HgTi2Br4 (space group C2/m, No. 12) | BEEF-vdW | shear modulus (Hill average) 6.75 GPa | Young's modulus (Hill average) 16.84 GPa | Poisson's ratio (Hill average) 0.248 | longitudinal speed of sound in a polycrystal 2.110 km/s | transverse speed of sound in a polycrystal 1.222 km/s | elastic Debye temperature 126.7 K
Au2VNb (space group P4/mmm, No. 123) | PET-OMat-S (machine-learned potential) | shear modulus (Hill average) 59.70 GPa | Young's modulus (Hill average) 159.0 GPa | elastic constant C11 199.7 GPa | elastic constant C12 124.2 GPa | elastic constant C13 134.4 GPa | elastic constant C33 238.3 GPa
Zn7CaO8 (space group P3m1, No. 156) | rigid-ion Morse (force field) | shear modulus (Hill average) 29.32 GPa | Young's modulus (Hill average) 81.94 GPa | elastic constant C11 180.3 GPa | elastic constant C12 127.8 GPa | elastic constant C13 113.5 GPa | elastic constant C33 144.5 GPa
B1 SrSe | PET-OMAD-S (machine-learned potential) | shear modulus (Hill average) 26.73 GPa | Young's modulus (Hill average) 65.73 GPa | elastic constant C11 98.93 GPa | elastic constant C12 11.27 GPa | elastic constant C44 18.98 GPa | highest zone-centre vibration of the computed cell 145.4 cm⁻¹
In2HgCu2Se5 (space group Cm, No. 8) | GGA-PBEsol | shear modulus (Hill average) 20.44 GPa | Young's modulus (Hill average) 55.07 GPa | highest zone-centre vibration of the computed cell 219.5 cm⁻¹ | Poisson's ratio (Hill average) 0.347 | longitudinal speed of sound in a polycrystal 3.716 km/s | transverse speed of sound in a polycrystal 1.796 km/s
NiPt3Cu8 (space group P-3m1) | PET-OMat-S (machine-learned potential) | shear modulus (Hill average) 65.10 GPa | Young's modulus (Hill average) 173.1 GPa | elastic constant C11 285.0 GPa | elastic constant C12 117.3 GPa | elastic constant C13 109.8 GPa | elastic constant C33 277.9 GPa
VGa3O7 (space group R3m, No. 160) | PET-OMat-S (machine-learned potential) | shear modulus (Hill average) 49.83 GPa | Young's modulus (Hill average) 132.3 GPa | elastic constant C11 182.7 GPa | elastic constant C12 86.34 GPa | elastic constant C13 102.1 GPa | elastic constant C33 211.1 GPa
PdCs2H6 (space group Fm-3m, No. 225) | PET-OMAD-S (machine-learned potential) | shear modulus (Hill average) 5.55 GPa | Young's modulus (Hill average) 14.54 GPa | elastic constant C11 20.35 GPa | elastic constant C12 9.05 GPa | elastic constant C44 5.48 GPa | Poisson's ratio (Hill average) 0.311
Ba4Ga4AlSi3 (space group I-42m) | MACE-MPA-0 (machine-learned potential) | shear modulus (Hill average) 15.42 GPa | Young's modulus (Hill average) 40.29 GPa | highest zone-centre vibration of the computed cell 229.3 cm⁻¹ | energy of mixing from BaGaAl and BaGaSi in the P4/nmm structure 8.703 meV/atom | Poisson's ratio (Hill average) 0.307 | longitudinal speed of sound in a polycrystal 3.432 km/s
Zr3GeO8 (space group Pmmm, No. 47) | SevenNet-0 (machine-learned potential) | shear modulus (Hill average) 79.58 GPa | Young's modulus (Hill average) 209.8 GPa | Poisson's ratio (Hill average) 0.319 | longitudinal speed of sound in a polycrystal 7.546 km/s | transverse speed of sound in a polycrystal 3.894 km/s | elastic Debye temperature 559.2 K
TiZrAs2 (space group P63mc, No. 186) | SevenNet-l3i5 (machine-learned potential) | shear modulus (Hill average) 47.78 GPa | Young's modulus (Hill average) 125.0 GPa | elastic constant C11 148.8 GPa | elastic constant C12 73.57 GPa | elastic constant C13 96.55 GPa | elastic constant C33 154.6 GPa
MoW2TaN4 (space group Pmm2, No. 25) | PET-MAD-S 1.6 (machine-learned potential) | shear modulus (Hill average) 127.6 GPa | Young's modulus (Hill average) 335.0 GPa | Poisson's ratio (Hill average) 0.313 | longitudinal speed of sound in a polycrystal 5.763 km/s | transverse speed of sound in a polycrystal 3.007 km/s | elastic Debye temperature 460.3 K
Hg4BeSe5 (space group I-4, No. 82) | PET-OMAD-S (machine-learned potential) | shear modulus (Hill average) 18.22 GPa | Young's modulus (Hill average) 49.15 GPa | elastic constant C11 72.79 GPa | elastic constant C12 40.82 GPa | elastic constant C13 47.80 GPa | elastic constant C33 70.13 GPa
CdCs2Cl2Br2 (space group I4/mmm, No. 139) | WC | shear modulus (Hill average) 6.65 GPa | Young's modulus (Hill average) 17.68 GPa | elastic constant C11 38.23 GPa | elastic constant C12 8.98 GPa | elastic constant C13 8.24 GPa
zircon-type VYO4 | r²SCAN | shear modulus (Hill average) 53.35 GPa | Young's modulus (Hill average) 142.1 GPa | elastic constant C11 254.4 GPa | elastic constant C12 50.43 GPa | elastic constant C13 88.58 GPa | elastic constant C33 318.8 GPa; vs experimental value: Young's modulus 133 GPa, C11 244.5 GPa (zircon, 300 K, ultrasonic), C12 48.9 GPa, C13 81.2 GPa, C33 313.7 GPa (zircon, 300 K, ultrasonic)
W3HfB4 (space group Pmm2, No. 25) | PET-OMAD-S (machine-learned potential) | shear modulus (Hill average) 170.3 GPa | Young's modulus (Hill average) 423.7 GPa | Poisson's ratio (Hill average) 0.244 | longitudinal speed of sound in a polycrystal 5.803 km/s | transverse speed of sound in a polycrystal 3.377 km/s | elastic Debye temperature 505.5 K
SnZnMg4 (space group P4/mmm, No. 123) | PET-OMAD-S (machine-learned potential) | shear modulus (Hill average) 16.39 GPa | Young's modulus (Hill average) 43.45 GPa | elastic constant C11 64.34 GPa | elastic constant C12 27.46 GPa | elastic constant C13 30.93 GPa | elastic constant C33 66.82 GPa
MgCa2Te3 (space group Cc, No. 9) | MACE-MPA-0 (machine-learned potential) | shear modulus (Hill average) 7.90 GPa | Young's modulus (Hill average) 21.79 GPa | Poisson's ratio (Hill average) 0.379 | longitudinal speed of sound in a polycrystal 3.525 km/s | transverse speed of sound in a polycrystal 1.555 km/s | elastic Debye temperature 151.2 K
AlYO3 (space group R32, No. 155) | PET-OMAD-S (machine-learned potential) | shear modulus (Hill average) 81.00 GPa | Young's modulus (Hill average) 211.8 GPa | elastic constant C11 318.6 GPa | elastic constant C12 155.6 GPa | elastic constant C13 120.8 GPa | elastic constant C33 241.5 GPa
Cd2ZnGe3As6 (space group C2, No. 5) | PET-MAD-S 1.6 (machine-learned potential) | shear modulus (Hill average) 29.79 GPa | Young's modulus (Hill average) 77.05 GPa | highest zone-centre vibration of the computed cell 270.0 cm⁻¹ | energy of mixing from ZnGeAs2 and CdGeAs2 in the P-4m2 structure 9.196 meV/atom | Poisson's ratio (Hill average) 0.293 | longitudinal speed of sound in a polycrystal 4.335 km/s
AlGaPSb (space group Pmm2, No. 25) | GGA-PBEsol | shear modulus (Hill average) 37.25 GPa | Young's modulus (Hill average) 94.08 GPa | Poisson's ratio (Hill average) 0.263 | Vickers hardness (empirical estimate) 5.624 GPa | longitudinal speed of sound in a polycrystal 5.211 km/s
In7P2As5 (space group R3m, No. 160) | PET-OMAD-S (machine-learned potential) | shear modulus (Hill average) 26.59 GPa | Young's modulus (Hill average) 68.77 GPa | elastic constant C11 97.42 GPa | elastic constant C12 37.38 GPa | elastic constant C13 31.06 GPa | elastic constant C33 104.9 GPa
Hf4O (space group Pm-3m, No. 221) | MACE-MPA-0 (machine-learned potential) | shear modulus (Hill average) 54.47 GPa | Young's modulus (Hill average) 144.9 GPa | elastic constant C11 182.3 GPa | elastic constant C12 121.5 GPa | elastic constant C44 80.45 GPa | Poisson's ratio (Hill average) 0.330
AlIr2Sn2 (space group P-3m1) | MACE-MPA-0 (machine-learned potential) | shear modulus (Hill average) 46.99 GPa | Young's modulus (Hill average) 128.1 GPa | elastic constant C11 204.0 GPa | elastic constant C12 130.0 GPa | elastic constant C13 122.5 GPa | elastic constant C33 253.8 GPa